Calculated properties

DFT-PBE gives YScInN3 [No. 156] (+3.6% shear, axes [11-20] and [0001]) (remark: doubtful) a hole mass (harmonic mean over directions) of 0.516 m_e.
DFT (LDA) predicts that ordered Mo0.5W0.5Te2 [No. 187] (remark: doubtful) has a hole mass (harmonic mean over directions) of 1.200 m_e.
DFT-PBE gives Co3Ni2Si10 [No. 139] ((110) in-plane biaxial strain of -2.4%) a density of states within about 0.4 eV of the Fermi level of 0.220 states/eV per atom, an energy relative to the unstrained cell of 9.900 meV/atom and a mean in-plane stress, positive in tension of -5.188 GPa.
PET-OMAD-S (machine-learned potential) predicts that ordered W0.25Mo0.75N [No. 12] ((001) in-plane biaxial strain of -0.75%) has an energy relative to the unstrained cell of 2.339 meV/atom and a mean in-plane stress, positive in tension of -5.241 GPa.
PW91 gives CrFeO3 [No. 155] ((11-20) in-plane biaxial strain of +2.25%) a magnetic moment of 0.00 μB/atom.
DFT-PBE gives lanthanum yttriate [No. 156] ((0001) in-plane biaxial strain of -1.2%) (remark: doubtful) a hole mass (harmonic mean over directions) of 1.167 m_e.
MACE-MPA-0 (machine-learned potential) gives ordered ZnS0.875Te0.125 [No. 156] (+1.2% strain applied along the [11-20] axis) an energy relative to the unstrained cell of 0.681 meV/atom and a uniaxial stress, positive in tension of 0.855 GPa.
optB88-vdW gives Ge2TaAsTe5 [P3m1] a volume of 29.2 Å³/atom.
PET-OMat-S (machine-learned potential) gives CaZnO2 [R-3m] (at 12 GPa) a volume of 11.1 Å³/atom.
DFT-PBEsol gives SiGe [P-3m1] (-4.5% uniaxial strain along [0001]) a calculated band gap of 0.00 eV. Experimentally, Si0.5Ge0.5 (alloy, amorphous) has an optical gap of 1.45 eV (film, hydrogenated a-Si,Ge:H, about 50 at.% Ge, glow discharge, Tauc plot).
PBE+D3(BJ) predicts that AgP2VSe6 [No. 5] has a lattice constant a of 6.297 Å, a lattice constant b of 10.98 Å, a lattice constant c of 6.807 Å, a density of 5.132 g/cm³, a mean distance to the nearest neighbour of 2.311 Å and a β of the conventional cell of 107.2 °. Experiment gives AgP2VSe6 (C2) a = 6.34, b = 11.02, c = 6.982 Å (on the paper's own axes).
DFT-r2SCAN predicts that TiGe2O6 [No. 5] has a shear modulus (Hill average) of 16.45 GPa, a Young's modulus (Hill average) of 40.15 GPa, a Poisson's ratio (Hill average) of 0.220, a longitudinal speed of sound in a polycrystal of 3.601 km/s and a transverse speed of sound in a polycrystal of 2.157 km/s.
PET-OMat-S (machine-learned potential) gives HfCrN2 [P4/mmm] a shear modulus (Hill average) of 127.5 GPa, a Young's modulus (Hill average) of 320.3 GPa, an elastic constant C11 of 399.5 GPa, an elastic constant C12 of 147.5 GPa, an elastic constant C13 of 105.2 GPa and an elastic constant C33 of 456.9 GPa.
DFT-PBE gives ordered Hf0.5Zr0.5O2 [No. 7] (+0.5% strain applied along the [100] axis) an energy relative to the unstrained cell of 0.224 meV/atom and a uniaxial stress, positive in tension of 1.135 GPa.
DFT-PBEsol gives ordered Sc0.25Al0.75N [No. 221] a static dielectric constant of 33.8. In experiments on Sc0.25Al0.75N (alloy, wurtzite, P63mc), the static permittivity is 22 (film, along c, 300 K, capacitance-voltage).
DFT-PBEsol predicts that CsLiS [No. 194] has a lowest optical phonon at the zone centre (negative if imaginary) of 43.86 cm⁻¹, a mean electronic relative permittivity of 4.038, a long-wavelength refractive index (mean over directions) of 2.009 and a birefringence (extraordinary less ordinary index) of 0.139.